Mo3Co3N (Fd-3m): theory against experiment

Bulk modulus. Calculations give 257 GPa with r²SCAN and 264 GPa with r2SCAN+rVV10. Measurements give 350 GPa (powder, X-ray diffraction in a diamond anvil cell).